Simulation summary

PET-MAD-S 1.6 (machine-learned potential) run on SnGa4Se8 (#160) finished: volume = 23.6 Å^3/atom
N12 run on In4PtIrBa2 (#38) (remark: doubtful: it includes the strain energy of another functional's geometry) finished: ΔHf = -0.45 eV per atom
PBEsol+SOC run on Fe2BaN4O14 (#15) finished: net magnetic moment μ = 0.31 μB per atom
vdW-DF3-opt2 run on SnNi6Ca2C (#166), +2.4% equibiaxial strain in (0001) (remark: doubtful: the average over energy may be far from the value at the Fermi level itself, and can even change the other way) finished: near-Fermi-level density of states (DOS, window half-width ≈ 0.2 eV) = 0.574 states/eV per atom
DFT-r2SCAN run on GaAlCu6Sr4 (#42) finished: ΔHf = -0.11 eV per atom
DFT-r2SCAN run on PdCo2Fe5 (#119), +1.5% biaxial strain parallel to (001), zero out-of-plane strain finished: theoretical band gap = 0.00 eV
r²SCAN+D3(BJ) run on C8H7Cl4N2O2 (#11), at p = 1.5 GPa finished: lattice parameter a = 3.636 Å, lattice constant b = 16.28 Å, unit-cell edge length c = 8.600 Å, mass per unit volume = 2.033 g/cc, mean nearest-neighbour distance = 1.267 Å, minimum distance from H to its nearest neighbors = 1.015 Å [lab value: C8H7Cl4N2O2 (P21/m): a = 3.793, b = 16.716, c = 8.855 Å (single crystal, 100 K, single-crystal X-ray diffraction, on the paper's own axes)]
DFT-HSE06 run on HfPbS3 (#161), -0.8% equibiaxial strain in (0001) finished: volume = 23.6 Å^3/atom [lab value: unstrained HfPbS3 (Pnma): volume 23.40 Å³/atom (diffraction)]
DFT-PBEsol run on VTlF8 (#38) finished: onset energy of strong light absorption (abs. coeff. 10/μm) = 3.051 eV, reflectance R at λ = 589 nm = 13.38 %, n(589 nm) = 2.153, extinction coefficient k at 589 nm = 0.005, n(193 nm) = 1.397, extinction coefficient k at 193 nm = 0.703
SevenNet-0 (machine-learned potential) run on indium orthoniobate (#18) finished: ΔE relative to the P2/c configuration = 64.46 meV atom⁻¹
DFT-r2SCAN run on Ru4AgIr2 (#44), constrained to the Ni2AgRu4 lattice finished: theoretical band gap = 0.00 eV
r²SCAN+D3(BJ) run on 6R-tantalum disulphide finished: lattice parameter a = 3.342 Å, unit-cell edge length c = 35.72 Å, mass per unit volume = 7.070 g/cc, mean nearest-neighbour distance = 2.464 Å, minimum distance from Ta to its nearest neighbors = 2.459 Å, first-shell Ta bond distance (max.) = 2.472 Å [lab value: a = 3.335, c = 35.85 Å (hR6, hexagonal cell); TaS2 (hexagonal, P63/mmc): density 6.86 g/cm³]
DFT-r2SCAN run on BiRhBaO6 (#162) finished: near-Fermi-level density of states (DOS, window half-width ≈ 0.4 eV) = 0.298 states/eV per atom
DFT-r2SCAN run on CuMg2 (#225) finished: mass per unit volume = 3.081 g/cc, mean nearest-neighbour distance = 2.698 Å, lattice parameter a = 6.230 Å, mean distance d_avg of the 8 nearest atoms from the Cu site = 2.698 Å
DFT-PBEsol run on Al4Ga2P3As3 (#156) finished: bulk modulus B0 = 78 GPa
MACE-MPA-0 (machine-learned potential) run on CuNb2 (#194), at p = 20 GPa finished: volume = 14.8 Å^3/atom